{"formula": "MgSnO₂", "sg": "P4mm, No. 99", "xc": "PBE+D3(BJ)", "volume [Å³ per atom]": 17.1}
{"formula": "In₇P₆As", "sg": "R3m, No. 160", "xc": "PET-MAD-S 1.6 (machine-learned potential)", "volume [Å³ per atom]": 26.1}
{"formula": "SnTiC₂", "sg": "R3̄m, No. 166", "case": "(0001)-plane biaxial strain: -2.4%", "xc": "revPBE", "volume [Å³ per atom]": 11.7}
{"formula": "W₂TeO₉", "sg": "Cmmm, No. 65", "case": "uniaxial strain ∥ [001]: -2.4%", "xc": "PET-OMat-S (machine-learned potential)", "volume [Å³ per atom]": 15.0}
{"formula": "cobalt aluminate spinel", "xc": "DFT (PBEsol)", "volume [Å³ per atom]": 9.4}
{"formula": "Li2HgI4", "sg": "I-4", "xc": "revPBE+D3(BJ)", "volume [Å³ per atom]": 34.5}
{"formula": "ZrTi2N3", "sg": "Immm", "case": "-0.5% biaxial strain in the (010) plane", "xc": "PET-OMat-S (machine-learned potential)", "volume [Å³ per atom]": 10.5}
{"formula": "pyrophanite (manganese titanate)", "case": "uniaxial strain ∥ [0001]: +2%", "xc": "MACE-MPA-0 (machine-learned potential)", "volume [Å³ per atom]": 11.5, "experimental value": "unstrained MnTiO3 (R-3): volume 10.89 Å³/atom (diffraction)"}
{"formula": "ordered Ga₀.₅Al₀.₅Sb", "sg": "P3m1, No. 156", "xc": "DFT (PBEsol)", "volume [Å³ per atom]": 29.0}
{"formula": "La₂RuTiO₆", "sg": "R3̄, No. 148", "xc": "DFT (PBE)", "volume [Å³ per atom]": 12.5}
{"formula": "MnFePd₃Co₃", "sg": "P2/m, No. 10", "case": "(010)-plane biaxial strain: +3%", "xc": "PET-OMat-S (machine-learned potential)", "volume [Å³ per atom]": 13.4}
{"formula": "wolframite-type nickel tungstate", "case": "(100)-plane biaxial strain: -3%", "xc": "DFT (PBEsol)", "volume [Å³ per atom]": 10.2, "experimental value": "unstrained NiWO4 (P2/c): volume 10.65 Å³/atom (diffraction)"}